Simulation summary

## RuPtGaAl in No. 216
MACE-MPA-0 (machine-learned potential) results
atomic volume: 14.0 Å³/atom

## fct FePt, constrained to the RuPt lattice
MS-PBEl results
total magnetic moment per atom: 1.71 Bohr magnetons per atom
expt.: unstrained FePt (P4/mmm): net moment 1.7 μB/atom

## Ta2WNb in F-43m
PBEsol results
B$_{0}$: 230 GPa

## RuMoSi$_{4}$C$_{6}$ in No. 156
HSE06 results
atomic volume: 10.9 Å³/atom

## Ba3SrAu2O4Cl2 in Cm
r²SCAN results
remark: doubtful
electron effective mass m*: 0.70 m₀

## Ba$_{2}$Ir$_{2}$AgRhB$_{4}$ in No. 21
PBEsol results
B$_{0}$: 92 GPa

## Li$_{2}$PtSn in No. 216
vdW-DF2 results
lowest ω$_{opt}$(Γ) (< 0 if imaginary): 102.8 cm-1

## In$_{2}$TeSeH$_{2}$ in No. 187
PET-OMat-S (machine-learned potential) results
polycrystalline shear modulus in the Voigt-Reuss-Hill approximation: 9.46 GPa
Hill-averaged Young's modulus: 26.38 GPa
second-order elastic constant C$_{11}$: 69.92 GPa
second-order elastic constant C$_{12}$: 58.31 GPa
second-order elastic constant C$_{13}$: 21.97 GPa
second-order elastic constant C$_{33}$: 52.14 GPa

## HfWMo₂S₈ in #5
rVV10 results
remark: without LO-TO splitting
highest Γ-point phonon frequency: 380 cm-1

## ZnSe in No. 8
r²SCAN results
mean electronic dielectric constant ε$_{∞}$: 6.332
static refractive index n(0) averaged over directions: 2.516
expt.: ZnSe (F-43m): electronic permittivity 5.8, refractive index 2.4 (infrared)

## Pt$_{6}$CuSb in No. 225
HSE06 results
calculated energy gap: 0.00 eV

## MoP$_{2}$ in No. 36, -0.5% uniaxial deformation along [100]
LAK results
D(E) averaged from about 0.2 eV below to about 0.2 eV above E$_{F}$: 0.151 states/eV per atom